Simulation summary

Compound & Space group & Functional & Result & observed \\
\hline
chalcopyrite CaGeN2 & - & AFQMC on the volume (against r2SCAN) & AFQMC volume correction 0.3 % & - \\
SrAlF5 & P21/m & r2SCAN & volume 12 Å^3/atom & SrAlF5 (P21/c): volume = 12.76 Å³/atom (295 K, diffraction) \\
AgMn(SeO3)2 & P21/c & r2SCAN & calculated electronic band gap 0.9 eV & - \\
MnThLa2O & #123 & r2SCAN & calculated electronic band gap 0.0 eV & - \\
Pm4S3 & #166 & r2SCAN+rVV10 & density 6.31 g/cm^3; formation energy ΔEcp relative to the most competing phases 25 meV per atom; Fermi-level density of states 0.54 per eV per atom & - \\
Zn3Na2KSb3 & #155 & HSEsol & magnetic moment per atom 0.0 μB per atom & - \\
CrBaO2F & #63 & r2SCAN+rVV10 & largest local moment 2.22 μ_B; μ0M 0.00 T; energy change from FM to the most stable non-FM ordering -224.8 meV per magnetic atom & - \\
Sc2Cl3 & #55 & r2SCAN & magnetic moment per atom 0.0 μB per atom & - \\